Within WC, UPt₄B in P6/mmm is found to have an electronic density of states near the Fermi level (within about 0.4 eV) of 1.377 states/eV per atom, a near-E_F spin polarization of 74.11 % and a maximum spin magnetic moment on a single atom of 2.053 μ_B.

SnHfS₃Te in P3m1 (lattice fixed to that of SnPtS₃Te) was studied in r²SCAN+rVV10, where its ⟨d_NN⟩ equals 2.604 Å and its mean distance between the hafnium site and the 6 closest atoms equals 2.544 Å.

Within DFT (r2SCAN), MnFeHfSn2 in I-4m2 is found to have a bulk modulus of 102 GPa.

BaPd₂P₂ in C2/m (at 3 GPa) was studied in SOGGA (remark: doubtful), where its electronic density of states near the Fermi level (within about 0.2 eV) equals 0.474 states/eV per atom.

HgGeO₃ in R3̄c was studied in DFT (r2SCAN), where its E_form equals -1.13 eV per atom.

Within rev-vdW-DF2, CsNiRhCl₆ in P3̄1m is found to have an E_form of -1.00 eV per atom.

Within DFT (r2SCAN), La₂CoAg in P2₁/m is found to have a length of lattice vector a of 5.875 Å, a b of 4.540 Å, a lattice constant c of 8.118 Å, a volumetric mass density of 7.280 g/cc, a ⟨d_NN⟩ of 2.748 Å and an interaxial angle β in the conventional cell of 110.5 degrees.

Within SCAN+rVV10, AgScInAl in Pmmm (ε_[010] = +0.75%, uniaxial) is found to have a volume of 19.0 Å³/atom.

K₂HgSiSe₄ in I4̄2m (lattice fixed to that of K₂HgGeSe₄) was studied in TPSS, where its direction-averaged hole mass m_h (harmonic mean) equals 1.179 mₑ.

Within hybrid DFT (HSE06), CsPbBr3 in Cmcm (+1% uniaxial strain along [100]) is found to have a volume of 40.1 Å³/atom. Experimentally, unstrained CsPbBr3 (Pnma) has a volume of 39.83 Å³/atom (diffraction).

TiWS₃Se in R3m was studied in r²SCAN+D3(BJ), where its electronic density of states near the Fermi level (within about 0.2 eV) equals 0.354 states/eV per atom, its Hill-averaged shear modulus G_H equals 32.68 GPa, its aggregate Young's modulus Y (VRH) equals 81.46 GPa, its single-crystal elastic constant C11 equals 194.9 GPa, its single-crystal elastic constant C12 equals 57.15 GPa and its single-crystal elastic constant C13 equals 11.67 GPa.

Within DFT (r2SCAN), Zn2Cd2S2TeSe in P4/mmm is found to have a volumetric mass density of 6.101 g/cc, a ⟨d_NN⟩ of 2.690 Å, a length of lattice vector a of 5.628 Å, a lattice constant c of 5.380 Å and a mean distance between the zinc site and the 6 closest atoms of 2.773 Å.

Within hybrid DFT (HSE06), Mg₂ZnAs₂ in Ibam (ε_[001] = -3%, uniaxial) is found to have a computed minimum direct band gap of 0.785 eV.

TaWTi₂C₄ in C2/m was studied in DFT (r2SCAN), where its volume equals 10.4 Å³/atom.

Föppl-structure dilithium peroxide (uniaxial ε_[11̄00] = +1.5%, ε_⊥ = 0) was studied in AM05 (remark: doubtful), where its direction-averaged hole mass m_h (harmonic mean) equals 2.500 mₑ.

La₂SnI₂ in R3̄m was studied in optPBE-vdW, where its average electron effective mass equals 0.44 mₑ.

Sn2Cd3Se2Te3 in R-3m (on the lattice of Sn2Ge3Se2Te3) was studied in DFT (r2SCAN), where its electronic density of states near the Fermi level (within about 0.2 eV) equals 0.164 states/eV per atom.

Within DFT-PBEsol, Fe₅RuPd₄ in Cmmm is found to have a magnetization M of 1.45 μ_B/atom.

Ba₆SnO₈ in Fm3̄m ((001) biaxial strain, ε = +3%) was studied in rigid-ion Morse (force field), where its E(ε) − E(0) equals 13.95 meV/atom and its direction-averaged in-plane stress σ_ip (positive for tension) equals 3.317 GPa.

Ti₄AgAl₅ in P4/mmm (ε_[001] = +1.6%, uniaxial) was studied in DFT-PBEsol, where its volume equals 15.9 Å³/atom.

Within hybrid DFT (HSE06), a two-dimensional structure of AlB₃N₂P₂ (remark: doubtful) is found to have an ionization potential (IP) of 5.99 eV.

Within MACE-MPA-0 (machine-learned potential), Ge2Si7C in Imm2 is found to have a bulk modulus of 86 GPa.

Sc4Ni6SnGe3 in Pm was studied in MACE-MPA-0 (machine-learned potential), where its volume equals 15.6 Å³/atom.

Within DFT (r2SCAN), LaPdInGa₂ in Imm2 (remark: doubtful) is found to have a lattice constant c of 11.03 Å.

Bi2TeO6 in Aea2 was studied in TASK, where its onset of the high-absorption region (α ≥ 10/μm) equals 4.122 eV, its power reflection coefficient at 589 nm equals 14.26 %, its n at 589 nm equals 2.214, its extinction coefficient κ (λ = 589 nm) equals 0.000, its n at 193 nm equals 2.688 and its extinction coefficient κ (λ = 193 nm) equals 1.005.

Within SevenNet-l3i5+D3(BJ) (machine-learned potential), InGaS3 in Cmc21 (+2.4% biaxial strain in the (010) plane) is found to have a volume of 22.8 Å³/atom.

Nb₅Pt₂ in I4/mmm was studied in HSEsol, where its computed E_g equals 0.00 eV.

SrNiSO₆ in P312 ((0001) biaxial strain, ε = +1%) was studied in DFT (r2SCAN), where its average electron effective mass equals 2.73 mₑ.

SnCd₃Se₄ in P2/c was studied in DFT (r2SCAN), where its E_form equals -0.60 eV per atom.

Fe₅Pt₄Mn in Pmmm was studied in DFT-PBEsol, where its near-E_F spin polarization equals -13.58 % and its maximum spin magnetic moment on a single atom equals 2.886 μ_B.

Within PET-OMat-S (machine-learned potential), RbNa2MnO4 in I-4 (remark: without LO-TO splitting) is found to have a highest optical phonon frequency at Γ of 737 cm^-1.

Hf₄Zr₂GaBi₂ in Amm2 was studied in HISS, where its computed E_g equals 0.00 eV.